| formula | symmetry | observed | theory | remark | net magnetization [Bohr magnetons per atom] |
|---|---|---|---|---|---|
| Ag2 Fe1 O4 | #70 | - | r2SCAN+U | - | 0.57 |
| ThGeO4 | I41/a | - | PBE | - | 0.00 |
| Fe1 Ga1 Mn3 Pt5 | #129 | - | r2SCAN | - | 0.00 |
| CH₃SCl₅ | #2 | - | r2SCAN+D4 | - | 0.00 |
| Cd1 O3 S1 | #14 | - | r2SCAN | - | 0.00 |
| Fe2 Na3 O2 S2 | #15 | - | r2SCAN | - | 0.00 |
| Ag1 C2 N2 Na1 | #194 | - | r2SCAN | - | 0.00 |
| F6 Fe2 K1 | #162 | - | r2SCAN+rVV10 | - | 1.00 |
| Bi1 Nd1 O6 Ra2 | #12 | - | r2SCAN | 4f moments left out | 0.00 |
| antiperovskite La₃AlC | - | - | r2SCAN+rVV10 | - | 0.00 |
| Bi1 La1 O6 Ra2 | #148 | - | r2SCAN | - | 0.00 |
| Bi1 Ni1 Sm1 | #216 | - | PBEsol | 4f moments left out | 0.00 |
| K2Mn4SnTe3 | Amm2 | - | r2SCAN | - | 0.00 |
| Ca2 Mn1 O6 Sb1 | #14 | - | PBE | - | 0.00 |
| Br3 I3 Mo1 Rb3 | #173 | - | r2SCAN+rVV10 | - | 0.00 |
| C1 Fe1 Pd6 | #148 | - | r2SCAN | - | 0.46 |
| Ag1 Al1 C6 Rb2 | #25 | - | r2SCAN | - | 0.00 |
| As1 Eu1 Pt1 | #109 | saturation moment per atom = 2.333 μB (tetragonal LaPtSi-type, single crystal, in a saturating field, 2 K, isothermal magnetisation) | r2SCAN | - | 0.00 |
| Fe5 Li2 O8 | #12 | - | r2SCAN | - | 0.27 |
| SrCrO2 | P4/mmm | - | r2SCAN+rVV10 | - | 0.00 |
| K2NiP2 | Cmcm | - | r2SCANh | - | 0.00 |
| Ca2 N1 Pb1 Sm1 | #123 | - | PBE | 4f moments left out | 0.00 |
| C2 Fe1 Y1 | #38 | - | r2SCAN | - | 0.00 |
| orthorhombic FeAlO₃ | - | saturation moment per atom = 0.08 μB (orthorhombic, powder, approximate, spontaneous magnetization per Fe) | r2SCAN | - | 0.00 |
| GdMg2 | Fd-3m | - | r2SCAN | - | 0.00 |
| B2 Ca1 S4 | #82 | - | r2SCAN+rVV10 | - | 0.00 |
| Al3 Fe3 Mn1 V1 | #129 | - | r2SCAN | the magnetic order is undecided | 0.32 |
| Zr3NiPd2Al3 | P-62m | - | r2SCAN | - | 0.00 |
| Cu1 O3 Pt1 | #65 | - | PBE | - | 0.00 |
| Au2 Ba2 S1 Te2 | #166 | - | PBE | - | 0.00 |
| Co1 Mn3 N1 | #221 | - | r2SCAN | - | 2.46 |
| As1 Cl1 Te1 | #186 | - | HSE06+D3 | - | 0.00 |